Benchmark for Magnéli phase Ti7O13

Cohesive energy
- experiment: 6.5599 eV per atom (triclinic, 0 K)
- calculated, r2SCAN: 6.78 eV/atom

Volume
- experiment: 10.52 Å³/atom (diffraction)
- calculated, r2SCAN: 10.52 Å³/atom
- calculated, r2SCAN+U: 10.65 Å³/atom

Formation energy
- experiment: -6178 kJ/mol, or -3.2016 eV/atom (formation enthalpy, 298 K)
- calculated, r2SCAN: -3.291 eV/atom
- calculated, r2SCAN+U: -3.266 eV/atom